DFT results

Compound	Symmetry	measured	Theory	Formation energy [eV per atom]
IrPd<sub>3</sub>Te<sub>4</sub>	No. 164	-	r²SCAN	-0.27
O<sub>3</sub>ScY	No. 185	-	HSE06	-3.71
TaWTe	P4/nmm	-	r2SCAN+rVV10	-0.06
Ni<sub>3</sub>O<sub>6</sub>Te	No. 146	formation enthalpy = -1265 kJ/mol (powder, 298 K, transpiration vapour pressure)	r2SCAN+U	-1.26